Calculated properties

IrO$_{6}$SnSr$_{2}$ (P4/mmm) | GGA-PBEsol | magnetic moment per atom: 0.05 μ_B/atom
Br$_{4}$CdCo, free-standing 2D crystal, +2% biaxial strain in its plane | GGA-PBEsol | magnetic moment per atom: 0.50 μ_B/atom
B2 iron monoaluminide, +1.6% biaxial strain in the (001) plane, other dimensions held | r²SCAN | magnetic moment per atom: 1.00 μ_B/atom
Nb2Mo3Co2Si (Ibam) | GGA-PBE | magnetic moment per atom: 0.00 μ_B/atom
CoNiTi2O6 (R3), +1.5% uniaxial strain along [0001] | GGA-PBEsol | magnetic moment per atom: 0.50 μ_B/atom
BiMnSn (Fmmm), -2.25% biaxial strain in the (010) plane | WC | magnetic moment per atom: 0.98 μ_B/atom
CrAlO2Cl2 (#25), +1.5% [010] uniaxial strain | LDA+U | magnetic moment per atom: 0.50 μ_B/atom
Ni$_{2}$Pd (Immm) | r²SCAN | magnetic moment per atom: 0.64 μ_B/atom
C$_{2}$Ni$_{7}$Y$_{3}$ (P6$_{3}$/mmc) | GGA-PBE | magnetic moment per atom: 0.00 μ_B/atom
Mn4GeP8 (I41/a) | GGA-PBE | magnetic moment per atom: 0.32 μ_B/atom
ordered K$_{1.5}$Na$_{0.5}$CoF$_{4}$ (P$\bar{3}$m1) | PBE+U | magnetic moment per atom: 0.43 μ_B/atom
BaFeO$_{3}$ (Pm$\bar{3}$m), spins ferromagnetic | r²SCAN | magnetic moment per atom: 0.80 μ_B/atom [measured: BaFeO3 (cubic perovskite, Pm-3m): saturation moment per atom 0.7 μB (powder, in a saturating field, magnetisation)]
Fe$_{3}$NRh (Pm$\bar{3}$m), +0.8% biaxial strain in the (111) plane | r²SCAN | magnetic moment per atom: 1.93 μ_B/atom [measured: unstrained Fe3NRh (Pm-3m): saturation moment per atom 1.66 μB (powder, saturation magnetisation)]
Co$_{5}$IrMoTa (Amm2), +2% biaxial strain in the (001) plane | GGA-PBE | magnetic moment per atom: 0.26 μ_B/atom
WReSe4 (#187), at 2 GPa | PBE+D3(BJ) | magnetic moment per atom: 0.00 μ_B/atom
Au$_{2}$CoRh (C2/m) | GGA-PBE | magnetic moment per atom: 0.62 μ_B/atom